[HSE06+D3] Ag2ZnGeSe4 (space group I-4): magnetic moment per atom = 0.00 μB per atom
[r²SCAN] La2Ru (space group R-3m), no spin: formation energy per atom = -0.26 eV per atom
[evGW0 from r2SCAN] orthorhombic magnesium germanium nitride (space group No. 33): E_g^dir (evGW₀) = 4.87 eV; vs experiment: MgGeN2 (Pna21): band gap 4.28 eV (film, optical transmittance)
[the study of doping limits (r2SCAN, against HSE06's band edges)] Cd2GeS4 (space group No. 121): depth of the n-type pinning level below the bottom of the conduction band = 0.30 eV, p-type Fermi level limit above E_v = 0.88 eV
[HSEsol] Ag16Be8SnSi7Te32 (space group I-4): calculated E_g = 1.54 eV
[r²SCAN] MgBeSi2N4 (space group No. 82): cell volume per atom = 9.4 Å^3/atom
[r2SCAN+rVV10] Pb7Bi (space group No. 225): G-modulus = 11 GPa, elastic modulus (E) = 32 GPa
[r²SCAN] beryllium (space group No. 194): cell volume per atom = 7.9 Å^3/atom; vs experiment: volume 8.11 Å³/atom (diffraction)